First-principles data

Ti2Ni2GeSi [P4mm] by r2SCAN+rVV10 => mean atomic volume 13.5 A^3/atom
SrNi2Al3 [No. 191] by MS-B86bl => mean atomic volume 17.5 A^3/atom
Mo3B4 [No. 71] by r2SCAN-L => mean atomic volume 9.7 A^3/atom
Ni3AuIn8 [No. 221] by vdW-DF-cx => mean atomic volume 20.5 A^3/atom
Na2LiInBr2Cl4 [No. 1] by MACE-MPA-0 (machine-learned potential) => mean atomic volume 27.8 A^3/atom
wurtzite zinc telluride, -1.2% equibiaxial strain in (10-10) by Stillinger-Weber (force field) => mean atomic volume 28.0 A^3/atom; vs experiment: unstrained ZnTe (P63mc): volume = 27.59 Å³/atom (diffraction)
YbNi2Si2 [No. 139], +1.5% equibiaxial strain in (100) by OFR2 => mean atomic volume 15.0 A^3/atom
Al2S2Se [Imm2] by DFT-PBEsol => mean atomic volume 22.2 A^3/atom
Pb4SSe2Te [No. 10] by DFT-HSE06 => mean atomic volume 30.0 A^3/atom
In2Ga2AsP3 [No. 160], at a pressure of 1 GPa by SevenNet-0 (machine-learned potential) => mean atomic volume 23.9 A^3/atom
Sn2S3Te [No. 164], -0.5% equibiaxial strain in (0001) by r2SCAN+rVV10+SOC => mean atomic volume 25.6 A^3/atom
BaSrCu4 [No. 71] by DFT-HSE06 => mean atomic volume 24.4 A^3/atom